DFT results

ZnAl<sub>2</sub>SiO<sub>6</sub> (P-3m1, No. 164) by PBE+D3(BJ) => lattice parameter along the a axis 2.912 angstrom, cell parameter along the c axis 14.02 angstrom, theoretical density 3.926 g/cm3, average distance from each atom to its closest neighbor 1.812 angstrom, shortest center-to-vertex distance in the Si coordination polyhedron 1.884 angstrom, maximum first-shell Si–neighbour separation r<sub>max</sub> 1.884 angstrom
Ca2TiSnO6 (Fm-3m) by LAK (remark: doubtful) => m<sub>h</sub>* (harmonic average over directions) 1.151 m_e
Ag<sub>2</sub>AuI<sub>3</sub> (P-3m1, No. 164) by r2SCAN+D3(BJ)-ATM (remark: doubtful) => electronic density of states near the Fermi level (within about 0.2 eV) 0.087 states/eV per atom
Sc<sub>2</sub>AlGa<sub>2</sub>N<sub>5</sub> (R3m, No. 160) by DFT (r2SCAN) => m<sub>h</sub>* (harmonic average over directions) 0.747 m_e
CoAl (cobalt aluminide) (Pm-3m, No. 221), on the lattice of IrAl by DFT (r2SCAN) => C<sub>12</sub> 31.51 GPa, C<sub>44</sub> 90.72 GPa, largest atomic spin magnetic moment 0.631 μ_B, ν<sub>VRH</sub> 0.089, isotropic aggregate V<sub>P</sub> 4.920 km/s, speed of sound (shear waves, polycrystal) 3.304 km/s
LaGeAlTiO<sub>6</sub> (F-43m, No. 216) by DFT-PBE (remark: doubtful) => m<sub>h</sub>* (harmonic average over directions) 1.227 m_e
HfSi<sub>7</sub>C<sub>8</sub> (P3m1, No. 156) by SevenNet-l3i5 (machine-learned potential) => enthalpy of formation -0.19 eV atom⁻¹
SiGe (R-3m, No. 166), +1% biaxial strain in the (0001) plane by DFT-PBE (remark: without LO-TO splitting) => ω<sub>max</sub>(Γ) 458 cm^-1 [measured: Si0.5Ge0.5 (diamond-type random alloy, Fd-3m): highest zone-centre phonon 490 cm⁻¹ (film, 300 K, Raman scattering)]
Cd<sub>4</sub>S<sub>2</sub>TeSe (P4mm, No. 99) by DFT (LDA) => density of states at the Fermi energy 0.128 states/eV per atom
Hf<sub>3</sub>NbS<sub>8</sub> (P-4m2, No. 115) by vdW-DF-C09 => computed band gap E<sub>g</sub> 0.00 eV
cuprite copper(I) oxide by PBE+D3(BJ) => CBM effective mass 0.94 m_e [measured: electron mass 1 m_e (cuprite, single crystal, 1.2 K, magneto-absorption up to 32 T with exciton level fit)]
ZrSi<sub>5</sub>C<sub>3</sub>Ge<sub>3</sub> (P3m1, No. 156) by DFT-PBEsol => enthalpy of formation 0.22 eV atom⁻¹
TiSi<sub>2</sub> (titanium disilicide) (I4/mmm, No. 139) by DFT-PBEsol => theoretical density 4.130 g/cm3, average distance from each atom to its closest neighbor 2.615 angstrom, lattice parameter along the a axis 3.176 angstrom, cell parameter along the c axis 8.296 angstrom, mean Si-site bond distance (CN = 12) 2.745 angstrom [measured: TiSi2 (Fddd): density 4.07 g/cm³]
Cd<sub>2</sub>STe (P3m1, No. 156), +4.5% biaxial strain in the (0001) plane, other dimensions held by Stillinger-Weber (force field) => lowest optical phonon frequency at Γ (imaginary shown as negative) 69.76 cm^-1
TaSiC<sub>2</sub> (R3m, No. 160) by MACE-MPA-0 (machine-learned potential) => enthalpy of formation 0.05 eV atom⁻¹
cubic perovskite potassium cadmium fluoride, at 6 GPa by SevenNet-l3i5+D3(BJ) (machine-learned potential) => atomic volume 16.1 A^3/atom [measured: KCdF3 (Pnma) at ambient pressure: volume 16.13 Å³/atom (diffraction)]
rock-salt YSe (Fm-3m) by DFT (r2SCAN) => atomic volume 23.9 A^3/atom [measured: volume 23.76 Å³/atom (diffraction)]
perovskite barium zirconium sulfide (Pnma, No. 62), -4.5% biaxial strain in the (010) plane by PET-OMat-S (machine-learned potential) => elastic strain energy 35.87 meV per atom, direction-averaged in-plane stress σ<sub>ip</sub> (positive for tension) -4.480 GPa
Fe<sub>2</sub>CoNiB<sub>4</sub> (Pm, No. 6) by MACE-MPA-0 (machine-learned potential) => lowest optical phonon frequency at Γ (imaginary shown as negative) 154.5 cm^-1
Sc<sub>3</sub>AlO<sub>6</sub> (R-3, No. 148) by DFT (r2SCAN) => enthalpy of formation -3.68 eV atom⁻¹
SnSiO<sub>4</sub> (Cmmm, No. 65), +2.4% biaxial strain in the (010) plane, other dimensions held by HSEsol => computed lowest direct band-gap energy E<sub>dir</sub> 3.263 eV
ZrCd<sub>3</sub> (I4/mmm, No. 139) by DFT (r2SCAN) => theoretical density 8.439 g/cm3, average distance from each atom to its closest neighbor 3.032 angstrom, lattice parameter along the a axis 4.500 angstrom, cell parameter along the c axis 16.65 angstrom, mean Cd-site bond distance (CN = 12) 3.105 angstrom
Mg<sub>5</sub>Au (R32, No. 155) by DFT-PBE => electronic density of states near the Fermi level (within about 0.2 eV) 0.309 states/eV per atom
CdMnGeO4 (Imma) by MACE-MPA-0 (machine-learned potential) => atomic volume 12.7 A^3/atom
BaCaZr<sub>2</sub>O<sub>6</sub> (Amm2, No. 38) by DFT (LDA) => atomic volume 14.0 A^3/atom
EuCO<sub>3</sub> (europium(II) carbonate) (R3m, No. 160) by hybrid DFT (HSE06) => largest atomic spin magnetic moment 6.731 μ_B
B3 aluminum antimonide by r2SCAN+rVV10 => computed band gap E<sub>g</sub> 1.43 eV [measured: band gap 1.62 eV (cubic, 298 K)]
lonsdaleite (carbon), -2% biaxial strain in the (0001) plane by DFT-PBE => lowest optical phonon frequency at Γ (imaginary shown as negative) 533.6 cm^-1
chlorargyrite (silver(I) chloride), +3% biaxial strain in the (110) plane, other dimensions held by DFT-PBE => computed lowest direct band-gap energy E<sub>dir</sub> 2.716 eV [measured: unstrained AgCl (Fm-3m): smallest direct gap 5.1 eV (roughly, at an unstated temperature, from the absorption edge)]
GeH<sub>4</sub> (germanium tetrahydride) (Cmcm, No. 63) by DFT-PBE (remark: doubtful: it includes the strain energy of another functional's geometry) => enthalpy of formation 0.33 eV atom⁻¹
ScTaGa<sub>2</sub>As<sub>2</sub> (F222, No. 22) by DFT (r2SCAN) => electronic density of states near the Fermi level (within about 0.2 eV) 0.364 states/eV per atom
Pb<sub>2</sub>SeTe (C2/m, No. 12), P2/m order with 50% unlike pairs by LAK (remark: doubtful: it includes the strain energy of another functional's geometry) => energy per atom referenced to the R-3m atomic arrangement -0.045 meV per atom